1. K$_3$Rb$_2$AuO$_2$Te (P$\bar{4}$m2, no. 115): HISS calculated bandgap 2.84 eV
2. ZnAuSb (P63mc), +3% biaxial strain in the (0001) plane, other dimensions held: PBEsol average nearest-neighbor distance 2.644 Å, shortest Zn–neighbor distance in the first coordination shell 2.590 Å, distance from Zn to its farthest first-shell neighbor 2.590 Å
3. Ta$_2$TiSi$_3$C$_6$ (P3m1, no. 156), biaxially strained by +3% in the (11$\bar{2}$0) plane, cell otherwise fixed: HSE06 E$_{strained}$ − E$_{unstrained}$ 32.19 meV per atom, average in-plane stress (tensile positive) 13.59 GPa
4. CaAg2 (P6/mmm): MS2 V/N 23.2 Å³/atom; vs lab value: CaAg2 (Imma): volume 23.05 Å³/atom (diffraction)
5. Ga7AlS8 (P3m1), +2% biaxial strain in the (0001) plane: rVV10 electron band mass 0.17 mₑ
6. Cd$_3$Se$_2$Te (P3m1, no. 156): Stillinger-Weber (force field) V/N 29.7 Å³/atom
7. CaPb3Ge2O8 (C2), -0.5% uniaxial strain along [010]: PBEsol V/N 15.0 Å³/atom
8. CrRuFe$_2$ (P4/mmm, no. 123), +1.6% [110] uniaxial strain: PBEsol (remark: doubtful) V/N 11.5 Å³/atom